{"compound": "PbO₂", "space_group": "Pnnm, no. 58", "method": "GGA-PBEsol", "volume [Å³ per atom]": 14.2, "measured": "PbO2 (P42/mnm): volume 13.87 Å³/atom (diffraction)"}